## ordered Hf₀.₄Zr₀.₆S₂, two-dimensional crystal, +2.4% in-plane biaxial strain
RPBE results
calculated Eg (direct): 1.517 eV

## Pb3SnO (Pm-3m), on the lattice of Ca3SnO
DFT (PBEsol) results
compression modulus: 109 GPa

## ordered Na₀.₇₅Li₀.₂₅S (P3̄m1, trigonal), (0001)-plane biaxial strain: +2.4%, cell clamped out of plane
DFT-LDA results
strain energy: 6.245 meV/atom
average in-plane stress (tensile positive): 2.078 GPa

## ZrWS₄ (P6̄m2, hexagonal)
LDA (VWN) results
remark: doubtful
electronic DOS in a window of about ±0.2 eV centered on the Fermi energy: 0.201 states/eV per atom

## WPI (P-6m2)
optB88-vdW results
electronic DOS in a window of about ±0.2 eV centered on the Fermi energy: 0.658 states/eV per atom

## L12 PtAu3 (Pm-3m), +1% uniaxial strain along [111], other dimensions held
RPBE results
remark: doubtful: the k-mesh, or the interpolation on it, may be too coarse
electronic DOS in a window of about ±0.2 eV centered on the Fermi energy: 0.469 states/eV per atom
average electron speed at the Fermi level: 6.720 10⁵ m/s

## Si5C3Ge2 (P3m1)
SevenNet-l3i5 (machine-learned potential) results
atomic volume: 13.8 Å³/atom

## hexagonal diamond Si (P63/mmc), +1.5% biaxial strain in the (0001) plane
MACE-MPA-0 (machine-learned potential) results
strain energy: 5.815 meV/atom
average in-plane stress (tensile positive): 2.946 GPa

## HfVSiGe (Pmm2)
DFT (PBEsol) results
E_f: -0.33 eV atom⁻¹

## InB₅As₂Sb₄ (P3m1, trigonal)
DFT (PBEsol) results
electronic DOS in a window of about ±0.4 eV centered on the Fermi energy: 0.127 states/eV per atom

## HfMnCo (Imma, orthorhombic)
SevenNet-0 (machine-learned potential) results
remark: not the ground state; without LO-TO splitting
top zone-centre optical mode: 238 cm-1

## CsNiCl₃ (P6₃/mmc, hexagonal), [0001] axis strained uniaxially by -1.2%
MACE-MPA-0+D3(BJ) (machine-learned potential) results
atomic volume: 26.5 Å³/atom
experimental value: unstrained CsNiCl3 (P63/mmc): volume = 25.93 Å³/atom (100 K, diffraction)

## AuAg (P6₃/mmc, hexagonal)
PBE+D3(BJ) results
calculated E_gap: 0.00 eV

## GaBSb₂ (P4̄m2, tetragonal)
PET-OMAD-S (machine-learned potential) results
softest optical mode frequency at q = 0 (negative if unstable): 80.01 cm-1

## B2 RuAl (Pm3̄m, cubic), +3% biaxial strain parallel to (001)
DFT (PBEsol) results
atomic volume: 13.6 Å³/atom
experimental value: unstrained RuAl (Pm-3m): volume = 13.39 Å³/atom (diffraction)

## In2O3 (Pbcn), +1% biaxial strain in the (001) plane
SCAN results
calculated Eg (direct): 1.397 eV
experimental value: unstrained In2O3 (cubic, Ia-3): band gap = 2.8 eV (direct)

## ordered VZr₀.₅Ti₀.₅N₂ (Pmm2, orthorhombic)
DFT (r2SCAN) results
calculated E_gap: 0.00 eV

## La₂RuVO₆ (P4/mmm, tetragonal), at 5 GPa
WC results
remark: doubtful
electronic DOS in a window of about ±0.2 eV centered on the Fermi energy: 0.498 states/eV per atom
highest spin magnetic moment among all atomic sites: 1.203 Bohr magnetons

## Y₂ZnO₄ (R3m, rhombohedral)
MACE-MPA-0 (machine-learned potential) results
compression modulus: 122 GPa

## wurtzite AlSb (P63mc), +4.5% shear strain between [1-100] and [0001]
DFT (PBEsol) results
remark: doubtful
relative permittivity εr (electronic contribution, averaged over directions): 11.81
experimental value: unstrained AlSb (zincblende, F-43m): electronic permittivity = 9.88 (300 K)

## ordered Mg₀.₅Zn₀.₅O (P3m1, trigonal), +0.5% biaxial strain parallel to (0001)
DFT (r2SCAN) results
calculated E_gap: 2.24 eV
experimental value: Mg0.5Zn0.5O (alloy): band gap = 4.5 eV (film, metastable solid solution)

## IrRhNiAl₃ (P4mm, tetragonal)
DFT (PBEsol) results
atomic volume: 12.8 Å³/atom

## HfSnSe₄, two-dimensional crystal
DFT (PBE) results
work function Φ: 5.87 eV

## maricite NaMnPO₄
r2SCAN+rVV10 results
remark: not the ground state
net spin moment: 0.71 μ_B/atom

## Hf₂P₃I₃ (Pm, monoclinic), +0.8% biaxial strain parallel to (001)
PBE+D3(BJ) results
atomic volume: 25.1 Å³/atom

## ordered Hf₀.₅Zr₀.₅SnS₄ (Pm, monoclinic)
r2SCAN+D3(BJ) results
electron band mass: 0.77 m0

## HgCuC₂O₆ (R3̄, rhombohedral)
revPBE results
electronic DOS in a window of about ±0.2 eV centered on the Fermi energy: 0.454 states/eV per atom
spin polarization near EF: -99.17 %
highest spin magnetic moment among all atomic sites: 0.571 Bohr magnetons

## 1T-VTe₂ (P3̄m1, trigonal)
vdW-DF-cx results
electronic DOS in a window of about ±0.2 eV centered on the Fermi energy: 0.679 states/eV per atom
average electron speed at the Fermi level: 3.128 10⁵ m/s
spin polarization near EF: 5.76 %
highest spin magnetic moment among all atomic sites: 0.842 Bohr magnetons

## cubic double perovskite Cs₂NaBiI₆, (111)-plane biaxial strain: +1.5%, cell clamped out of plane
DFT (r2SCAN) results
mean nearest-neighbour distance: 3.346 Å
minimum distance from Bi to its nearest neighbors: 3.079 Å
longest Bi–neighbour distance in the first coordination sphere: 3.079 Å

## Sn₂NF₄Cl (Pmmm, orthorhombic)
DFT (r2SCAN) results
electronic DOS in a window of about ±0.2 eV centered on the Fermi energy: 0.579 states/eV per atom

## CdTi₂GeO₆ (R3, rhombohedral)
DFT (PBE) results
harmonic mean of the directional hole effective masses: 3.044 m0

## γ-Nb₄N₃ (I4/mmm, tetragonal), strained +2.4% in shear between [110] and [001]
DFT (r2SCAN) results
calculated E_gap: 0.00 eV
experimental value: unstrained NbN0.75 (alloy): band gap = 0 eV (metallic, no gap)